Mn2AlSb (space group P21), (100) surface, 14.8 Å film; DFT (PBE); density of states within about 0.2 eV of the Fermi energy: 0.690 states/eV per atom; spin polarization P close to the Fermi level: -41.53 %; maximum local spin moment: 3.292 μB
NbMo (space group Cmmm, orthorhombic); DFT-LDA; density of states within about 0.2 eV of the Fermi energy: 0.619 states/eV per atom; average band velocity magnitude at E_F: 7.586 10⁵ m/s
Fe, film, in (110) orientation,, about 8 Å thick, with nickel in place of the outermost iron; DFT (PBE); density of states within about 0.2 eV of the Fermi energy: 0.959 states/eV per atom; spin polarization P close to the Fermi level: -59.47 %; maximum local spin moment: 2.570 μB
TiSe (space group P6₃/mmc, hexagonal), (101̄0) surface, film thickness 5.8 Å; DFT (PBEsol) (remark: doubtful); density of states within about 0.2 eV of the Fermi energy: 0.563 states/eV per atom
Ru, film, in (111) orientation,, about 11 Å thick, with copper in place of the outermost ruthenium; DFT (PBE); density of states within about 0.2 eV of the Fermi energy: 0.938 states/eV per atom
Cu3Sn (space group P63/mmc), (0001) surface, 8.5 Å film; DFT (PBE); density of states within about 0.2 eV of the Fermi energy: 0.270 states/eV per atom
Cu (space group Fm3̄m, cubic), (001) surface, film thickness 19.6 Å; DFT (PBEsol); density of states within about 0.2 eV of the Fermi energy: 0.326 states/eV per atom
PdNiSi₂ (space group Pmn2₁, orthorhombic), (010) surface, film thickness 10.9 Å; DFT-LDA; density of states within about 0.2 eV of the Fermi energy: 0.320 states/eV per atom
TaWCO (space group P3m1, trigonal), (112̄0) surface, film thickness 4.5 Å; DFT (PBE); density of states within about 0.2 eV of the Fermi energy: 0.438 states/eV per atom
MoFe2B4 (space group Immm), (001) surface, 18.8 Å film; r2SCAN meta-GGA; density of states within about 0.2 eV of the Fermi energy: 0.384 states/eV per atom; spin polarization P close to the Fermi level: -43.52 %; maximum local spin moment: 2.128 μB
SnPbGe₂ (space group R3m, rhombohedral); PBE+D3(BJ); density of states within about 0.2 eV of the Fermi energy: 0.126 states/eV per atom
TiVO₄ (space group Cmmm, orthorhombic), (010) surface, film thickness 9.7 Å; DFT-LDA; density of states within about 0.2 eV of the Fermi energy: 0.380 states/eV per atom; spin polarization P close to the Fermi level: 85.71 %; maximum local spin moment: 1.002 μB
RuWN₂ (space group P3m1, trigonal); DFT (PBE); density of states within about 0.2 eV of the Fermi energy: 0.552 states/eV per atom; average band velocity magnitude at E_F: 3.839 10⁵ m/s
PtTe (space group R3̄m, rhombohedral), (112̄0) surface, film thickness 4.0 Å; DFT (PBE); density of states within about 0.2 eV of the Fermi energy: 0.702 states/eV per atom
CoPt₂Ni (space group Pmmm, orthorhombic); DFT (PBEsol); density of states within about 0.2 eV of the Fermi energy: 1.177 states/eV per atom; average band velocity magnitude at E_F: 3.151 10⁵ m/s; spin polarization P close to the Fermi level: -47.57 %; maximum local spin moment: 1.885 μB
L11 PtCo (space group R-3m), (11-20) surface, 6.8 Å film; DFT (PBE); density of states within about 0.2 eV of the Fermi energy: 1.299 states/eV per atom; spin polarization P close to the Fermi level: -62.22 %; maximum local spin moment: 2.012 μB
MoSi₂, film, in (001) orientation,, about 8 Å thick, with arsenic in place of the outermost silicon; rSCAN; density of states within about 0.2 eV of the Fermi energy: 0.621 states/eV per atom
PdNiSi4 (space group R-3m), (11-20) surface, 5.9 Å film; DFT (PBEsol) (remark: doubtful); density of states within about 0.2 eV of the Fermi energy: 0.473 states/eV per atom
Sc₂Pb, film, in (101̄0) orientation,, about 9 Å thick, with hafnium in place of the outermost scandium; DFT (PBE); density of states within about 0.2 eV of the Fermi energy: 1.560 states/eV per atom
W₂MoSi₆ (space group C2/m, monoclinic); rev-vdW-DF2; density of states within about 0.2 eV of the Fermi energy: 0.087 states/eV per atom
MgHf2N3I (space group P4/mmm), (110) surface, 9.0 Å film; DFT (PBE); density of states within about 0.2 eV of the Fermi energy: 0.255 states/eV per atom
MgMnGe (space group P4/nmm, tetragonal); r2SCAN meta-GGA; density of states within about 0.2 eV of the Fermi energy: 0.504 states/eV per atom; spin polarization P close to the Fermi level: -13.32 %; maximum local spin moment: 2.770 μB; vs expt.: ordered moment 2.9 μB (powder, for Mn, 2 K, neutron diffraction)
TaWSi₄ (space group C2/m, monoclinic); r2SCAN meta-GGA; density of states within about 0.2 eV of the Fermi energy: 0.223 states/eV per atom
marcasite-type NiSb₂, (100) surface, film thickness 7.8 Å; DFT (PBE); density of states within about 0.2 eV of the Fermi energy: 0.598 states/eV per atom